Computed values

## LaAl2B [P6_222], +2% uniaxial strain along [11-20]
DFT-PBEsol results
computed E_g: 0.00 eV

## chromium oxide bromide, atomically thin sheet, -3% biaxial strain in its plane
DFT-PBEsol results
net spin moment: 1.00 μB per atom

## Cd3S2Se [P3m1], -1% uniaxial strain along [0001]
DFT-PBEsol results
strain energy: 0.629 meV per atom
uniaxial stress (+ tensile, − compressive): -0.658 GPa

## MoVS4 [P-6m2], +1% uniaxial strain along [1-100]
PBE+D3(BJ) results
net spin moment: 0.13 μB per atom

## Eu3Ir4Sn4 [I-43m]
PBE+U results
formation enthalpy: -0.51 eV/atom

## CoNiCu2 [Imm2]
DFT-PBE results
mean density of states in a window of roughly ±0.2 eV centred on E_F: 0.985 states/eV per atom
mean Fermi velocity ⟨v_F⟩: 2.604 10⁵ m/s
spin polarization around the Fermi energy: -64.70 %
maximum site-projected spin moment: 1.588 μ_B

## BaSrHfPbO6 [P4_2/mmc]
MACE-MPA-0 (machine-learned potential) results
mean atomic volume: 15.3 Å³ per atom

## VCoAs [Pnma]
DFT-PBE results
net spin moment: 0.00 μB per atom

## double perovskite strontium magnesium tungstate [I4/m]
DFT-PBE results
static dielectric constant ε_0: 23.3

## diindium trisulfide [R-3m]
SevenNet-l3i5+D3(BJ) (machine-learned potential) results
mean atomic volume: 22.1 Å³ per atom
experimental value: In2S3 (R-3c): volume 21.83 Å³/atom (diffraction)

## InCuGa2O4 [P-6m2]
MACE-MPA-0+D3(BJ) (machine-learned potential) results
formation enthalpy: -1.55 eV/atom

## ordered AlP0.5As0.5 [R3m], -0.5% biaxial strain in the (0001) plane
DFT-PBE results
computed E_g: 1.33 eV

## PbGe [F-43m]
DFT-PBE results
a-axis lattice constant: 6.439 Å
density: 6.962 g/cm³
average nearest-neighbor distance: 2.788 Å

## ordered Sc0.5Al0.5N [P3m1], +3.6% uniaxial strain along [11-20], other dimensions held
DFT-PBE results
computed smallest valence-to-conduction band gap at the same k-point: 3.087 eV

## CaHfAg2Sn4 [P4/mmm]
DFT-PBE results
formation enthalpy: -0.23 eV/atom

## GeSb2S4 [R3m]
DFT-r2SCAN results
remark: doubtful: it includes the strain energy of another functional's geometry
formation enthalpy: -0.19 eV/atom

## LaAg [Pm-3m]
r2SCAN+rVV10 results
formation enthalpy: -0.26 eV/atom

## Pb2TiCrO6 [P4/mmm]
SevenNet-l3i5 (machine-learned potential) results
mean atomic volume: 12.2 Å³ per atom

## Ta3Al5 [Pmmm], +2.4% biaxial strain in the (010) plane
DFT-r2SCAN results
mean density of states in a window of roughly ±0.2 eV centred on E_F: 0.428 states/eV per atom
strain energy: 13.30 meV per atom
average in-plane stress (tensile positive): 5.465 GPa

## Sn5Si7 [Cm], -1% biaxial strain in the (001) plane
GFN1-xTB (tight binding) results
strain energy: 1.829 meV per atom
average in-plane stress (tensile positive): -1.035 GPa

## ordered Zr0.5Ti0.5O2 [I-4m2], +1% biaxial strain in the (001) plane
DFT-r2SCAN results
remark: without LO-TO splitting
maximum zone-center phonon frequency (no LO-TO splitting): 641 cm-1
experimental value: unstrained Zr0.5Ti0.5O2 (zirconium titanate, Zr/Ti disordered, Pbcn): highest zone-centre phonon 790 cm⁻¹ (powder, Raman spectroscopy)

## yttrium platinum antimonide [F-43m]
r2SCAN+SOC results
lowest zone-centre optic mode frequency (negative when imaginary): 126.4 cm-1

## silicon(IV) oxide [P6_222], at 6 GPa
DFT-PBE results
mean atomic volume: 13.6 Å³ per atom
experimental value: SiO2 (P6222) at ambient pressure: volume 13.23 Å³/atom (diffraction)

## HfSSe [P2_1/m], -0.8% uniaxial strain along [001]
r2SCAN+rVV10 results
computed E_g: 1.01 eV

## K2BaMgP2O8 [P-3m1], -1.5% biaxial strain in the (0001) plane
HSE06@PBE results
computed E_g: 7.48 eV

## ordered MoTe1.75S0.25 [Cm]
GLLB-SC results
effective mass of electrons: 0.67 m₀

## WGe2 [I4/mmm], at 4.5 GPa
PET-MAD-S 1.6 (machine-learned potential) results
lowest zone-centre optic mode frequency (negative when imaginary): 178.0 cm-1

## V2TaWC4 [C2/m]
PET-OMat-S (machine-learned potential) results
formation enthalpy: -0.34 eV/atom

## Pd5ZnSe [P4/mmm], on the lattice of Pd5CdSe
DFT-PBE results
computed E_g: 0.00 eV

## InAl2N3 [Cm], -2.4% biaxial strain in the (010) plane
DFT-PBE results
strain energy: 14.81 meV per atom
average in-plane stress (tensile positive): -7.930 GPa

## CdSn2ZnO4 [Imm2], at 6 GPa
HSE06@PBE results
computed smallest valence-to-conduction band gap at the same k-point: 1.342 eV

## wurtzite boron monophosphide, +1% biaxial strain in the (0001) plane
SCAN results
mean atomic volume: 11.8 Å³ per atom
experimental value: unstrained BP (F-43m): volume 11.77 Å³/atom (diffraction)